First-principles data

ordered Sc0.5Al0.5N in P-4m2, no. 115, +2% (001) biaxial strain / PBE / computed band-gap energy: 2.13 eV
zinc-blende AlP in F-43m, +2% uniaxial strain along [001] / PBEsol / computed band-gap energy: 1.38 eV [observed: unstrained AlP (F-43m): band gap = 2.45 eV (300 K, indirect)]
stishovite (SiO2) in P42/mnm / PBE0 / computed band-gap energy: 8.02 eV [observed: optical gap = 8.75 eV (single crystal, 290 K, optical absorption threshold)]
ZrN in Fm-3m, no. 225, in the unit cell of TiN / PBEsol / computed band-gap energy: 0.00 eV [observed: unstrained ZrN (NaCl type, Fm-3m): band gap = 0 eV (a metal, no gap)]
Cs2AgAsBr6 in Fm-3m / HSE06 / computed band-gap energy: 1.49 eV
AgNi2Sn in Fm-3m, no. 225 / LDA / computed band-gap energy: 0.00 eV
L12 ZrAl3 in Pm-3m, no. 221 / RPBE+SOC / computed band-gap energy: 0.00 eV [observed: ZrAl3 (tetragonal, I4/mmm): band gap = 0 eV (a metal, no gap)]
RuP2 in Immm, no. 71 / PBE / computed band-gap energy: 0.00 eV [observed: RuP2 (Pnnm): optical gap = 1.0 eV (298 K, approximate, sintered sample, diffuse reflectance)]
rocksalt LiCl, P = 5 GPa / PBEsol / computed band-gap energy: 6.69 eV [observed: LiCl (Fm-3m) at ambient pressure: band gap = 9.5 eV (approximate, exciton absorption not clearly separated, optical absorption)]
Al2SbP in P-4m2 / PBE / computed band-gap energy: 0.61 eV
RbI in Pm-3m, no. 221, in the unit cell of CsI / LDA / computed band-gap energy: 3.12 eV [observed: unstrained RbI (rocksalt, Fm-3m): band gap = 6.1 eV]
NaCaF3 in Pm-3m / WC / computed band-gap energy: 5.20 eV
w-BN / LDA / computed band-gap energy: 5.02 eV [observed: BN (hexagonal, P63/mmc): band gap = 5.9 eV]
ordered Ga0.5Al0.5Sb in P-4m2, no. 115, +1.2% (001) biaxial strain / HSE06@PBE / computed band-gap energy: 0.84 eV
Ge, P = 2 GPa / LDA / computed band-gap energy: 0.00 eV
zinc-blende ZnSe in F-43m / GW (G0W0 from PBE) / computed band-gap energy: 2.38 eV [observed: band gap = 2.8 eV (bulk)]
cubic BAs in F-43m, no. 216 / PBE0 / computed band-gap energy: 2.58 eV [observed: band gap = 1.83 eV (zincblende, single crystal, UV-Vis transmission)]
Ba2BeN2 in I4/mmm / TPSS / computed band-gap energy: 0.85 eV
defect chalcopyrite HgAl2Se4 / LDA / computed band-gap energy: 1.40 eV
Mg2SiO4 in Fd-3m, no. 227, -1.6% (001) biaxial strain / PBEsol / computed band-gap energy: 5.10 eV [observed: unstrained Mg2SiO4 (forsterite, Pnma): band gap = 8.8 eV]
rocksalt BaO in Fm-3m, no. 225, P = 1.5 GPa / HSE06@PBE / computed band-gap energy: 3.26 eV [observed: BaO (NaCl structure, Fm-3m) at ambient pressure: band gap = 3.98 eV (2 K, direct, at X)]
B2AlN3 in I-4m2, no. 119 / GW (G0W0 from PBE) / computed band-gap energy: 4.58 eV
layered LiRhO2, (0001) in-plane biaxial strain of -3%, no out-of-plane cell relaxation / HSE06@PBE / computed band-gap energy: 3.40 eV
cassiterite (SnO2), (001) in-plane biaxial strain of -3%, no out-of-plane cell relaxation / PBEsol+D3 / computed band-gap energy: 1.01 eV [observed: unstrained SnO2 (tetragonal, P42/mnm): band gap = 3.6 eV]